Calculated properties

8H-SiC, Cr on the Si site (CrSi)
functional: the study of a defect (r2SCAN, along one configuration coordinate)
FWHM of the defect emission band at room temperature: 0.42 eV
defect Huang-Rhys factor S: 3.2

CuGaTeSe (I212121), V on Ga's site
functional: r2SCAN+rVV10, against HSE06's band edges
acceptor ionization energy: 1.11 eV
trap depth of the deepest defect level, relative to the nearest band edge: 0.12 eV

TmPdGa (Pnma, no. 62)
functional: r2SCAN
formation enthalpy: -0.96 eV per atom

InGaS3 (Cmc21, no. 36)
functional: HSE06
computed electronic band gap: 2.62 eV
expt.: InGaS3 (P61): band gap = 2.73 eV (imaging spectroscopic ellipsometry)

Heusler Ni2ZrIn (Fm-3m, no. 225)
functional: r2SCAN+rVV10
net spin moment: 0.00 μ_B/atom

ordered In0.5Al0.5Sb (P-4m2, no. 115), neutral vacant In site (VIn), indium chemical potential at its upper limit
functional: r2SCAN+rVV10
formation energy E_f: 2.81 eV

Ruddlesden-Popper La2CoO4 (I4/mmm, no. 139)
functional: r2SCAN+U
bulk modulus K: 153 GPa

Zr5Tl2C3 (R-3m, no. 166)
functional: r2SCAN
formation enthalpy: -0.82 eV per atom

HfTi3TaN4 (Cm, no. 8)
functional: r2SCAN
formation enthalpy: -1.67 eV per atom

Cd8InAl7Sb8Te8 (P1)
functional: HSEsol
formation enthalpy: -0.38 eV per atom

TiFePd6(112) surface (P4/mmm, no. 123)
functional: r2SCAN
energy of hydrogen adsorption with the regularized-restored SCAN (r²SCAN) functional: -0.71 eV
E_ads of CO (r2SCAN): -1.499 eV
E_ads(H) − E_ads(CO) (r²SCAN): 0.79 eV

AgBi24Sb7Se48 (Cm, no. 8)
functional: r2SCAN+rVV10
ρ: 6.95 g/cm^3
energy above the lowest-energy combination of other phases: 38 meV per atom
atomisation energy per atom: 3.03 eV per atom
DOS at the Fermi level: 0.18 per eV per atom